With vdW-DF3-opt2, we obtain for KEuSiS4 (space group P2_1, monoclinic) a formation energy from the elements of -1.36 eV atom⁻¹. With BLYP, we obtain for Ca2AlNbO6 (space group P2_1/c, monoclinic) a formation energy from the elements of -3.15 eV atom⁻¹. Experiment gives LaVO4 (P21/c) a volume of 13.91 Å³/atom (diffraction). With PBE+U, we obtain for LaVO4 (space group P21/c) a volume of 14.2 A^3/atom. Experiment gives Ni3TeO6 (R3) an ordered moment of 2.03 μB (for Ni, neutron powder diffraction). With vdW-DF3-opt2, we obtain for Ni3TeO6 (space group R3, rhombohedral) a spin moment per Ni atom of 1.46 μB. With HSE06 hybrid DFT, we obtain for HgF2 (space group Fm-3m, cubic) a computed energy gap of 2.89 eV. With PBE0, we obtain for Eu3Sb4S9 (space group Pnma, orthorhombic) a formation energy from the elements of -1.06 eV atom⁻¹. Experiment gives PbFeO(BO3) (Pnma) a = 7.009, b = 5.941, c = 8.334 Å (293 K, diffraction, on the paper's own axes). With DFT-LDA, we obtain for PbFeO(BO3) (space group Pnma, orthorhombic) a cell parameter a of 6.529 Å, a lattice constant b of 5.577 Å and a lattice constant c of 8.169 Å. Experimentally, LaOBr (P4/nmm) has a = 4.147, c = 7.376 Å (PbFCl type, X-ray diffraction). Calculations on LaOBr (space group P4/nmm, tetragonal) with r2SCANh yield a cell parameter a of 4.137 Å and a lattice constant c of 7.636 Å. In the lab, LaMg (Pm-3m) shows a formation enthalpy of -24.3 kJ/mol (β-brass type, 292 K). With HSE06 hybrid DFT, we obtain for B2 LaMg (space group Pm-3m, cubic) a formation energy from the elements of -0.17 eV atom⁻¹. Calculations on RbSn2Br5 (space group I4/mcm) with r2SCAN+rVV10 yield a formation energy from the elements of -1.16 eV atom⁻¹. When BaGe2 (I41/amd) is measured, the volume is 27.93 Å³/atom (diffraction). Calculations on ThSi2-type BaGe2 with vdW-DF3-opt2 yield a volume of 27.8 A^3/atom. Measurements on CsPb2Br5 (I4/mcm) find a = 8.476, c = 15.197 Å (powder XRD). Calculations on tetragonal CsPb2Br5 with r2SCAN0 yield a cell parameter a of 8.512 Å and a lattice constant c of 15.558 Å. With r2SCAN meta-GGA, we obtain for SrHI3O9 (space group P2_1/c, monoclinic) a cell parameter a of 7.077 Å, a lattice constant b of 16.090 Å, a lattice constant c of 7.376 Å and an interaxial angle β of 93.10 degrees. In experiments on CuCl (F-43m), the bulk modulus is 39.3 GPa (sphalerite). With optB88-vdW, we obtain for zincblende CuCl a bulk modulus K of 52 GPa. When CaGa2O4 (Pna21) is measured, the volume is 12.69 Å³/atom (diffraction). With r2SCAN+rVV10, we obtain for CaGa2O4 (space group Pna21) a volume of 12.8 A^3/atom. With r2SCAN0, we obtain for Zr2Co (space group I4/mcm, tetragonal) a spin moment per Zr atom of 0.32 μB and a spin moment per Co atom of 1.83 μB. With revTPSS, we obtain for CsCuS6 (space group P-1) (remark: it relaxed far from the starting structure) a formation energy from the elements of -0.31 eV atom⁻¹. As measured, LiCl (Fm-3m) has a formation enthalpy of -408.3 kJ/mol (at 298 K). With RPA, we obtain for rock-salt LiCl (space group Fm-3m) (on the r2SCAN structure) a formation energy from the elements of -2.10 eV atom⁻¹. When SeO2 (P42/mbc) is measured, a = 8.353, c = 5.051 Å (tetragonal). Calculations on SeO2 (space group P42/mbc) with BEEF-vdW yield a cell parameter a of 8.805 Å and a lattice constant c of 5.257 Å. Calculations on Ba3Sr2Ti5O15 (space group C2/m) with r2SCANh yield a formation energy from the elements of -3.44 eV atom⁻¹. Experiment gives ErPO4 (I41/amd) a volume of 11.73 Å³/atom (diffraction). With optB86b-vdW, we obtain for ErPO4 (space group I41/amd) a volume of 11.7 A^3/atom. With BEEF-vdW, we obtain for cubic Laves phase ScCo2 a net magnetic moment μ of 0.63 μ_B/atom. With HSE06 hybrid DFT, we obtain for NaCrSi2O6 pyroxene a computed minimum direct energy gap of 4.96 eV. As measured, BiOCl (P4/nmm) has a smallest direct gap of 3.5 eV (298 K, optical absorption). Calculations on matlockite-type BiOCl (structure from r2SCAN with the rVV10 vdW correction) with LC-ωPBE yield a computed minimum direct energy gap of 9.06 eV. In experiments on Yb2CdS4 (Fd-3m), the volume is 24.24 Å³/atom (diffraction). Calculations on Yb2CdS4 (space group Fd-3m) with AM05 yield a volume of 24.1 A^3/atom. In the lab, ZrS3 (P21/m) shows a formation enthalpy of -619.8 kJ/mol (powder, assessed value from Chemical Thermodynamics of Zirconium). With DFT (PBEsol), we obtain for ZrS3 (space group P21/m) a formation energy from the elements of -1.30 eV atom⁻¹. As measured, NaBH4 (Fm-3m) has a formation enthalpy of -188.6 kJ/mol (298 K). With rev-vdW-DF2, we obtain for beta-NaBH4 (space group P4_2/nmc, tetragonal) a formation energy from the elements of -0.34 eV atom⁻¹. In the lab, YbAs (Fm-3m) shows a bulk modulus of 85 GPa (295 K, synchrotron powder X-ray diffraction under pressure). Calculations on rocksalt YbAs with SCAN yield a bulk modulus K of 66 GPa. Calculations on chalcopyrite CdSnAs2 (space group I-42d, tetragonal) with RPBE yield a volume of 30.5 A^3/atom. In experiments on MnMoO4 (C2/m), a = 10.469, b = 9.516, c = 7.143 Å (single crystal, single-crystal X-ray diffraction, on the paper's own axes). With rev-vdW-DF2, we obtain for alpha-MnMoO4 a cell parameter a of 10.452 Å, a lattice constant b of 9.455 Å, a lattice constant c of 7.136 Å and an interaxial angle β of 107.00 degrees. Measurements on ReB4 (P63/mmc) find a = 2.93, c = 10.815 Å (hexagonal, puckered boron layers linked by B2 dumbbells, 300 K, synchrotron powder XRD). With DFT-LDA, we obtain for ReB4 (space group P63/mmc) a cell parameter a of 2.896 Å and a lattice constant c of 10.720 Å. Experiment gives Lu (P63/mmc) a C33 of 80.86 GPa (single crystal, ultrasonic), a C44 of 26.8 GPa (single crystal) and a C66 of 28.5 GPa (hcp, single crystal, 147.4 K). Calculations on Lu (space group P63/mmc) with vdW-DF3-opt2 yield a C33 of 102 GPa, a C44 of 33.0 GPa and a C66 of 34.0 GPa.